Calculated properties

According to DFT-r2SCAN, Mn6NiBi2 [No. 189] (remark: doubtful) has a degree of spin polarisation around EF of 26.00 %.

According to DFT-PBEsol, PrNi5 [No. 191] (+2.4% (0001) biaxial strain) (remark: doubtful) has a degree of spin polarisation around EF of 81.67 %, a maximum spin magnetic moment on a single atom of 1.750 μB and a strain energy per atom of -32.87 meV atom⁻¹.

At the DFT-r2SCAN level, LaSm3N4 [No. 221] (-2.4% uniaxial strain parallel to [110]) shows a degree of spin polarisation around EF of 99.51 %, a maximum spin magnetic moment on a single atom of 5.059 μB, a strain energy per atom of 6.340 meV atom⁻¹ and an applied uniaxial stress (σ > 0 for tension) of -5.105 GPa.

According to DFT-PBEsol, TiVO3 [No. 221] (remark: not the ground state) has a degree of spin polarisation around EF of 55.50 %.

According to DFT-r2SCAN, L12 CoNi3 [Pm-3m] has a degree of spin polarisation around EF of -77.32 %.

According to DFT-r2SCAN, MgRh6Ni [No. 12] has a degree of spin polarisation around EF of -14.31 % and a maximum spin magnetic moment on a single atom of 0.858 μB.

At the DFT (LDA) level, NbMnIn [No. 194] (remark: doubtful) shows a degree of spin polarisation around EF of -31.14 %.

According to HISS, MnPdNi4 [No. 216] (FM configuration) (remark: doubtful) has a degree of spin polarisation around EF of -54.69 %.

At the DFT-PBEsol level, MnWP2 [No. 194] (remark: doubtful) shows a degree of spin polarisation around EF of -10.70 %.

At the MS-B86bl level, Pt4NiCd [No. 123] (remark: doubtful) shows a degree of spin polarisation around EF of -18.22 %.

According to DFT-r2SCAN, TiIrCoCu [No. 216] (remark: doubtful) has a degree of spin polarisation around EF of -76.01 %.

At the DFT-PBEsol level, CeZnIn [No. 194] (+2.25% (11-20) biaxial strain) shows a degree of spin polarisation around EF of 59.40 %, a maximum spin magnetic moment on a single atom of 0.730 μB, a strain energy per atom of 7.841 meV atom⁻¹ and a mean biaxial stress (tension positive) of 2.307 GPa.

At the DFT (LDA) level, Cs2NaVI6 [No. 164] (sheared by +4.5% between the [1-100] and [0001] axes) shows a degree of spin polarisation around EF of 100 % and a maximum spin magnetic moment on a single atom of 1.876 μB.

At the DFT-PBEsol level, BaMoF6 [No. 148] (sheared by +3.38% between the [11-20] and [0001] axes) shows a degree of spin polarisation around EF of 100 %, a maximum spin magnetic moment on a single atom of 1.677 μB, a strain energy per atom of 2.038 meV atom⁻¹ and a stress in shear of 0.861 GPa.

At the v2-sregTM level, AgMnS2 [P63/mmc] (on the lattice of AgNiS2) shows a degree of spin polarisation around EF of -83.65 % and a maximum spin magnetic moment on a single atom of 1.995 μB.

At the DFT-HSE06 level, V6AlSn [No. 200] shows a degree of spin polarisation around EF of -45.65 % and a maximum spin magnetic moment on a single atom of 0.377 μB.

According to LAK, CrPt7 [No. 225] (remark: doubtful) has a degree of spin polarisation around EF of -2.58 %.

According to TM, FeRh4In5 [P4/mmm] (on the lattice of FeCo4In5) (remark: doubtful) has a degree of spin polarisation around EF of -7.07 %.

According to DFT (LDA), Sr3RuO6 [C2/m] (remark: doubtful: the smearing may have much effect on the result) has a degree of spin polarisation around EF of 67.46 % and a maximum spin magnetic moment on a single atom of 1.039 μB.

According to DFT-r2SCAN, Mn3Cr5Fe3Si5 [No. 160] (+3% (0001) biaxial strain, out-of-plane dimension fixed) (remark: doubtful) has a degree of spin polarisation around EF of 28.27 %, a maximum spin magnetic moment on a single atom of 3.149 μB, a strain energy per atom of 49.39 meV atom⁻¹ and a mean biaxial stress (tension positive) of 5.657 GPa.

At the DFT-PBEsol level, Ni2Co3Ru5 [No. 38] (ordered Amm2 structure with 60% unlike-atom pairs) shows a degree of spin polarisation around EF of -11.20 % and a maximum spin magnetic moment on a single atom of 1.050 μB.

According to DFT-r2SCAN, Ce2Ir3PdSi4 [No. 115] (under 10 GPa) has a degree of spin polarisation around EF of 29.07 % and a maximum spin magnetic moment on a single atom of 0.556 μB.

According to DFT-PBEsol, BaSrFe2O6 [No. 123] (sheared by +6.75% between the [001] and [100] axes) (remark: doubtful) has a degree of spin polarisation around EF of -26.33 %.

At the DFT-r2SCAN level, Cr4Co8Sn3Si [No. 166] (remark: doubtful: the average over energy may be far from the value at the Fermi level itself, and can even change the other way) shows a degree of spin polarisation around EF of 70.00 %.

According to DFT-r2SCAN, FeCo2Ga3 [No. 123] (+3% (001) biaxial strain) has a degree of spin polarisation around EF of -16.34 % and a maximum spin magnetic moment on a single atom of 1.955 μB.

According to LDA (VWN), B19 TiAu (remark: doubtful: the smearing may have much effect on the result) has a degree of spin polarisation around EF of 1.74 % and a maximum spin magnetic moment on a single atom of 0.170 μB. In the lab, it shows an ordered moment of 0.15 μB (orthorhombic Pmma, for Ti, neutron diffraction).

According to DFT-PBEsol, PtMn7 [P-6m2] (on the lattice of PtNi7) has a degree of spin polarisation around EF of 0.94 %.

At the DFT-PBEsol level, Y2Ni3MnGe4 [No. 115] (-2.4% (001) biaxial strain, out-of-plane dimension fixed) (remark: doubtful) shows a degree of spin polarisation around EF of 4.64 % and a strain energy per atom of 16.54 meV atom⁻¹.

At the DFT-r2SCAN level, RhFeNi2O6 [No. 146] (ordered R3 structure with 75% unlike-atom pairs) shows a degree of spin polarisation around EF of 86.67 %.

At the DFT-r2SCAN level, SrCaCoMoO6 [No. 82] (remark: doubtful: two programs disagree under PBEsol) shows a degree of spin polarisation around EF of -97.22 %.

At the SOGGA level, Co2MnGa [No. 123] (ordered P4/mmm structure with 33% unlike-atom pairs) shows a degree of spin polarisation around EF of 49.08 % and a maximum spin magnetic moment on a single atom of 2.833 μB. Experiment gives Co2MnGa (L21, Fm-3m) an ordered moment of 3 μB (for Mn).

According to DFT-PBEsol, Co8Rh3 [No. 12] has a degree of spin polarisation around EF of -25.29 % and a maximum spin magnetic moment on a single atom of 1.678 μB.